ordered GaTe0.5Se0.375S0.125 [P3m1], Zn substitutional on Ga (Zn_Ga) (site 7 of 8), dopant: Zn, 12.5% by PBE+D4 => calculated HOMO-LUMO gap 0.000 eV
ordered Cd0.5Hg0.5S0.5Te0.5 [R3m], (11-20)-oriented surface, 4.4 Å thick layer by DFT-LDA (remark: doubtful: it includes the strain energy of another functional's geometry) => surface energy 0.26 J/m2
rutile GeO2 [P42/mnm], (100) surface, 13.3 Å film by HSE06@PBE => calculated Eg^dir 3.751 eV; vs experiment: bulk GeO2 (rutile, P42/mnm): band gap 4.68 eV (10 K, optical absorption)
ordered Zr0.5Ti0.5Si2 [F222] by MACE-MPA-0 (machine-learned potential) => formation energy per atom -0.51 eV/atom
ordered W0.5Mo0.5Te2 [C2/m], nanosheet, 1L by PBE+D3(BJ) => hole eff. mass (directional harmonic avg.) 0.555 m_0
Cu2WP2Cl2, Nb substituting for W in a sheet, 1 in 4 by DFT (PBE) (remark: doubtful) => IP 4.52 eV
hexagonal La2O3 [P-3m1], (0001) surface, 18.6 Å film by DFT (PBE) => surface energy 0.63 J/m2
CuAuSn [I4/mmm] by DFT-LDA => average DOS within approximately ±0.4 eV of the Fermi level 0.293 states/eV per atom
HfPtS4 [P2/m], sheet, 1 layer by HSE06@PBE (remark: doubtful: the cell's symmetry or starting geometry may have kept it from a lower structure) => calculated Eg^dir 2.101 eV
ZnP2O6 [C2/c], (001)-oriented surface, 9.5 Å thick layer by RPBE => calculated Eg^dir 2.626 eV
TiC [P63/mmc], (0001) surface, 4.3 Å film by DFT (PBE) => IP 4.41 eV
VMoN2 [P63/mmc], (10-10)-oriented surface, 4.8 Å thick layer by DFT (PBE) => average DOS within approximately ±0.2 eV of the Fermi level 0.577 states/eV per atom
ordered Hf0.5Ti0.5Si2 [P2/c] by PET-OMat-S (machine-learned potential) => bulk modulus K 133 GPa
ordered Ga1.5Al0.5O3 [R3], neutral O monovacancy (V_O) (site 2 of 2), 40-atom simulation cell, with respect to the elemental phases by DFT (PBE) => formation energy E_f 4.93 eV
ordered Ti0.5Zr0.5N [P4/mmm], (110)-oriented surface, 8.8 Å thick layer by r2SCAN meta-GGA => average DOS within approximately ±0.2 eV of the Fermi level 0.422 states/eV per atom
Na3Li3Bi2 [P-6m2], Te substituting for Bi (next to 2 Li and 9 Na), 1 in 6 by DFT-LDA => calculated HOMO-LUMO gap 0.000 eV
YAl3N4 [Cm], (010)-oriented surface, 4.9 Å thick layer by HSE06@PBE => IP 5.15 eV
InGa2P2Sb [I-4m2], (100)-oriented surface, 4.1 Å thick layer by DFT (PBEsol) => calculated band gap Eg 0.78 eV
Al3PAs2 [P3m1], (11-20) surface, 4.0 Å film by vdW-DF-cx (remark: doubtful: it includes the strain energy of another functional's geometry) => surface energy 0.85 J/m2
ordered Al0.75Ga0.25H3 [R-3m] by PET-OMat-S (machine-learned potential) => bulk modulus K 31 GPa
rock-salt CaTe [Fm-3m], (110) surface, 11.1 Å film by DFT-LDA => surface energy 0.85 J/m2
TaRuNiAl [P4mm], (110)-oriented surface, 10.7 Å thick layer by DFT (PBEsol) => E_vac − EF 4.55 eV
TaPtS3Se [Pm] by PBE+D3(BJ) => average spacing between neighboring layers 5.712 angstrom
Cu3Bi2 [P-3m1], sheet, 1 layer by PBE+D3(BJ) => calculated band gap Eg 0.00 eV